formula & space group & method & bulk elastic modulus [GPa] & experiment \\
\hline
Zr3V3C & Fd-3m & r2SCAN meta-GGA & 109 & - \\
MnCu8 & I4/mmm & r2SCAN meta-GGA & 151 & - \\
AuScO$_{2}$ & P6$_{3}$/mmc, #194 & r²SCAN+U+rVV10 & 155 & - \\
LiSrGaN$_{2}$ & C2/m, #12 & r2SCAN meta-GGA & 95 & - \\
Tl$_{3}$(CO$_{3}$)F & P2$_{1}$, #4 & r²SCAN+rVV10 & 32 & - \\
CaCu$_{3}$O$_{4}$ & Pm-3n, #223 & r²SCAN+U & 166 & - \\
Pr$_{2}$VSbO$_{8}$ & I-4m2, #119 & r2SCAN meta-GGA & 122 & - \\
NaCl-type magnesium selenide & - & r2SCAN meta-GGA & 66 & bulk modulus = 62.8 GPa (powder, energy-dispersive X-ray diffraction under pressure) \\